First-principles data

| Compound | Space group | System | measured | Method | V/N [Å3/atom] |
|---|---|---|---|---|---|
| alpha-Ga4GeO8 | - | at 6 GPa | Ga4GeO8 (C2/m) at ambient pressure: volume = 10.84 Å³/atom (diffraction) | PET-MAD-S 1.6 (machine-learned potential) | 10 |
| TiMoN2 | P-6 | -1% uniaxial strain along [11-20] | - | PET-OMat-S (machine-learned potential) | 11 |
| Cd4S3Se | P3m1 | - | - | DFT-PBE | 27 |
| Pb6HgZnTe8 | P2/m | - | - | optB88-vdW | 36 |
| LiAgTa2O6 | R3 | -0.5% biaxial strain in the (0001) plane | - | MACE-MPA-0 (machine-learned potential) | 12 |
| LiAgB2 | P-6m2 | at 6 GPa | - | PBE+D4 | 11 |
| TiZrSi4 | F222 | - | - | DFT-PBEsol | 15 |
| CeCu2Ge2 | I4/mmm | - | - | PET-OMat-S (machine-learned potential) | 18 |
| tetragonal zirconium oxysulfide | P4/nmm | - | ZrOS (P213): volume = 15.40 Å³/atom (diffraction) | DFT-r2SCAN | 14 |
| HfTi3O8 | Pm | +2% biaxial strain in the (001) plane | - | PET-OMAD-S (machine-learned potential) | 18 |
| ScMn6Sn6 | P6/mmm | - | - | DFT-PBE | 17 |
| Rb6AuCuO2 | P-6m2 | +2.4% biaxial strain in the (0001) plane | - | DFT-PBEsol | 35 |